Computed values

| Formula | Symmetry | System | Theory | Result | lab value |
|---|---|---|---|---|---|
| Mg1 O1 | - | - | r²SCANh | cell volume per atom 9.2 Å³/atom | volume 9.35 Å³/atom (300 K, diffraction) |
| CaWO4 | I41/a | (001) surface | r2SCAN | surface energy 0.58 J/m² | - |
| Y3Rh2Cu | P-3m1 | - | r2SCAN | shear elastic modulus 40 GPa; Young modulus 106 GPa | - |
| CsCl-type MnZn | - | - | r2SCAN | crystallographic density D<sub>x</sub> 7.09 g/cm³; decomposition energy ΔE<sub>d</sub> (compound minus competing phases) -11 meV/atom; crystal binding energy relative to isolated atoms 2.46 eV/atom; total DOS at the Fermi energy 0.38 per eV per atom | - |
| CdIn2GeN4 | I-42m | (103) surface | r2SCAN | surface energy 1.56 J/m² | - |
| Fe1 Ga1 Mn2 | Imm2 | - | r²SCAN+DMFT at 600 K with a fixed double counting | smaller of the magnetic-ion shares of the valence and conduction band edge states in DMFT, taken as 0 when no gap exists or a wide band sets it 0.00 %; site-averaged persistent magnetic moment μ_Mn in DMFT 2.56 μB | - |
| B19 MgCd (111) | - | - | r2SCAN | E<sub>vac</sub> − E<sub>F</sub> 3.93 eV | - |
| B1 Li1 Si1 | P6<sub>3</sub>mc | - | diffusion Monte Carlo on cohesion (with LDA's fixed nodes) | cohesive energy E<sub>coh</sub> from diffusion quantum Monte Carlo 4.17 eV/atom | - |
| P2-type NaCoO<sub>2</sub> | - | - | r2SCAN | net spin moment 0.00 μ_B/atom | - |
| HgCdSeS | Cc | (010) surface | r2SCAN | surface energy 0.29 J/m² | - |
| Al2 C3 N6 | R-3c | - | r2SCAN | K<sub>0</sub> 113 GPa | - |
| As1 Te1 | Fm-3m | - | r2SCAN | net spin moment 0.00 μ_B/atom | - |